Calculated properties

Compound  Space group  System  Functional  Remark  Result  experiment
zinc-blende beryllium oxide  -  -  r2SCAN meta-GGA  -  transverse speed of sound in a polycrystal 7.345 km/s; elastic Debye temperature 1271 K  BeO (P63mc): transverse speed of sound = 7.41 km/s (298 K), Debye temperature = 1180 K (calorimetric)
PdSiS3  C2/m  -  TASK  -  hole mass (harmonic mean over directions) 1.596 m_e  -
HfZrMoRh  P4mm  -  DFT (PBEsol)  -  elastic Debye temperature 289.7 K  -
monoclinic gallium(III) sulfide  -  at 8 GPa  r2SCAN meta-GGA  -  static dielectric constant 10  Ga2S3 (γ, F-43m) at ambient pressure: static permittivity = 7.5 (298 K, infrared reflectivity)
1T-tin diselenide  -  (0001)-plane biaxial strain: +3%  rev-vdW-DF2  -  energy relative to the unstrained cell 13.38 meV/atom; mean in-plane stress, positive in tension 2.506 GPa  -
Au3Li  P4/mmm  on the lattice of Au3Zn  r2SCAN meta-GGA  -  density of states within about 0.2 eV of the Fermi level 0.276 states/eV per atom; Drude plasma energy (mean over directions) 7.711 eV; Drude plasma energy (in the basal plane) 7.516 eV; Drude plasma energy (along c) 8.086 eV; resistivity times mean free path, ρλ (mean over directions) 9.942 10⁻¹⁶ Ω m²; resistivity times mean free path, ρλ (in the basal plane) 10.12 10⁻¹⁶ Ω m²  -
BaSrScNbO6  Cm  +1% biaxial strain in the (001) plane  HSE06 hybrid DFT  -  theoretical smallest direct gap 4.312 eV  -
In6AlN7  I-4m2  -  DFT (PBEsol)  doubtful: two programs disagree under PBEsol  formation energy -0.2 eV/atom  -
In4NAs3  P3m1  at 4.5 GPa  HISS  -  volume 23 Å³/atom  -
LiLu2AuO2Te2  P-4m2  -  r2SCAN meta-GGA  -  density 9.138 g/cm³; mean distance to the nearest neighbour 2.518 Å; lattice constant a 3.963 Å; lattice constant c 9.729 Å; mean distance from the Lu site to its 4 nearest neighbours 2.229 Å  -
NbRhCu4  F-43m  at 6 GPa  r2SCAN meta-GGA  without LO-TO splitting  highest zone-center phonon 408 cm-1  -
BaLu2S4  Fd-3m  -  r2SCAN meta-GGA  -  theoretical band gap 2.8 eV  -
PtSnTe3S  P3m1  -  DFT-LDA  doubtful: it relaxed to a cell whose proportions differ from the given one's by over 8%  volume 24 Å³/atom  -
rutile (titanium dioxide)  -  -  MACE-MPA-0 (machine-learned potential)  -  volume 11 Å³/atom  volume = 10.40 Å³/atom (diffraction)
BeZnTe2  P-4m2  -  DFT (PBEsol)  -  mean lattice thermal conductivity at 300 K 21.78 W/(m K); lattice thermal conductivity across the c axis at 300 K 23.07 W/(m K); lattice thermal conductivity along the c axis at 300 K 19.20 W/(m K); mean lattice thermal conductivity at 300 K with a single isotope of each element 23.68 W/(m K)  -
Ni2AuIn3  Cmmm  -  HSE06 hybrid DFT  -  theoretical band gap 0.0 eV  -
SrPb4Se2S3  Immm  -  DFT (PBEsol)  doubtful  static dielectric constant 95  -
WRh  Pmma  -  DFT (PBEsol)  -  volume 14 Å³/atom  -
Rh2NiInB  P4/mmm  -  DFT (PBEsol)  -  shear modulus (Hill average) 91.06 GPa; Young's modulus (Hill average) 238.7 GPa; elastic constant C11 401.9 GPa; elastic constant C12 128.4 GPa; elastic constant C13 119.6 GPa; elastic constant C33 356.2 GPa  -
LiCa4Ga3N6  Im-3m  -  SOGGA11-X  -  theoretical band gap 3.3 eV  -
Cd3Zn2Se2Te3  R3m  (0001)-plane biaxial strain: -0.75%  DFT (PBEsol)  -  energy relative to the unstrained cell 0.910 meV/atom; mean in-plane stress, positive in tension -0.671 GPa  -
Ba2Sb2O7  C2/m  -  DFT (PBEsol)  -  lowest optical phonon at the zone centre (negative if imaginary) 53.42 cm⁻¹; mean electronic relative permittivity 3.396; long-wavelength refractive index (mean over directions) 1.843  -
Cs2SnCl2I2  I4/mmm  -  DFT-LDA  -  electron effective mass 0.21 m_e  -
Zr3W2  I4/mmm  constrained to the Ta3W2 lattice  DFT (PBEsol)  without LO-TO splitting  highest zone-center phonon 241 cm-1  -